Q: What does r²SCAN+rVV10 give for CuInSb (I4mm) (remark: doubtful: it includes the strain energy of another functional's geometry)?
A: The formation energy is 0.20 eV/atom.

Q: What does r2SCAN give for stishovite (SiO2) (P42/mnm) (at 4 GPa)?
A: The calculated band gap is 6.69 eV.
In the lab, SiO2 (P42/mnm) at ambient pressure shows an optical gap of 8.75 eV (single crystal, 290 K, optical absorption threshold).

Task: estimate the PBE result for MnKRb6As4 (Pmn21).
Answer: lattice constant a 10.82 Å, lattice constant b 9.444 Å and lattice constant c 8.746 Å

Q: What does PBE give for VTaO5 (I4mm)?
A: The calculated band gap is 0.24 eV.

Q: What does PBEsol give for TaScN2 (P63/mmc) (+2.25% shear strain between [11-20] and [0001])?
A: The density of states within about 0.2 eV of the Fermi level is 0.018 states/eV per atom, the energy relative to the unstrained cell is 3.511 meV/atom and the shear stress is 4.673 GPa.

Q: What does WC give for NaInSe (P4/mmm)?
A: The mean Fermi velocity is 6.529 10⁵ m/s.

Q: What does PET-MAD-S 1.6 (machine-learned potential) give for SrKI3 (P4/mbm)?
A: The volume is 48.3 Å³/atom.

Task: estimate the SevenNet-0 (machine-learned potential) result for Fe4CoNi3 (I4/mmm) (+3% uniaxial strain along [001]).
Answer: energy relative to the unstrained cell 3.113 meV/atom and uniaxial stress, positive in tension 3.052 GPa